Calculated properties

Cu2MnGeS4 (No. 121) by DFT (PBEsol) => D(E) averaged from about 0.2 eV below to about 0.2 eV above E_F 0.118 states/eV per atom, near-E_F spin polarization 14.02 %, largest atomic spin magnetic moment 3.950 Bohr magnetons; vs experiment: Cu2MnGeS4 (Pmn21): ordered moment 4.3 μB (for Mn, neutron diffraction)
BaPtGe2 (No. 166) by DFT-LDA => D(E) averaged from about 0.2 eV below to about 0.2 eV above E_F 0.372 states/eV per atom, mean Fermi velocity ⟨v_F⟩ 5.984 10⁵ m/s
B2 PdAl (No. 221), uniaxial [111] strain of +1% by HISS => D(E) averaged from about 0.2 eV below to about 0.2 eV above E_F 0.244 states/eV per atom, mean Fermi velocity ⟨v_F⟩ 13.42 10⁵ m/s, E_strained − E_unstrained 0.824 meV/atom, uniaxial tensile stress (negative in compression) 1.729 GPa
PtSi4 (No. 68), external pressure of 2.5 GPa by HSE06 hybrid DFT => D(E) averaged from about 0.2 eV below to about 0.2 eV above E_F 0.054 states/eV per atom